DFT results

r²SCAN+D4 predicts that Sb4Se4BrCl3 in #156 has a computed minimum direct band gap of 1.138 eV. PBEsol gives rock-salt BaTe a κl,avg (300 K) of 7.969 W/m·K and an average lattice thermal conductivity of the isotopically pure crystal at 300 K of 8.187 W/m·K. PBEsol predicts that Nb2O5 in C2/m (+3% uniaxial strain along [001], other dimensions held) has a lowest zone-center optical phonon frequency (negative if imaginary) of 103.2 cm-1, a direction-averaged optical dielectric constant of 4.205 and a directionally averaged long-wavelength refractive index of 2.050. When unstrained Nb2O5 (B, C2/c) is measured, the refractive index is 2.64 (at 632.8 nm). r2SCAN gives ScVO4 in P2/c a computed minimum direct band gap of 2.373 eV. When ScVO4 (I41/amd) is measured, the optical gap is 3.49 eV (77 K, lowest band of the luminescence excitation spectrum). PBEsol gives La2OsPd in #38 (remark: doubtful: it relaxed to a cell whose proportions differ from the given one's by over 8%) a Debye temperature from elastic wave velocities of 143.3 K. PBEsol predicts that AlSb in F-43m (at 1 GPa) has a κl,avg (300 K) of 41.02 W/m·K and an average lattice thermal conductivity of the isotopically pure crystal at 300 K of 41.88 W/m·K. In the lab, AlSb (F-43m) at ambient pressure shows a thermal conductivity of 57 W/(m K) (300 K, handbook value). HSE06+D3(BJ) predicts that W2MoS5Te in Cm (remark: doubtful: it includes the strain energy of another functional's geometry) has an enthalpy of formation of -0.85 eV/atom. MACE-MPA-0 (machine-learned potential) predicts that LaLu3S8 in P1 has a lowest zone-center optical phonon frequency (negative if imaginary) of 56.52 cm-1.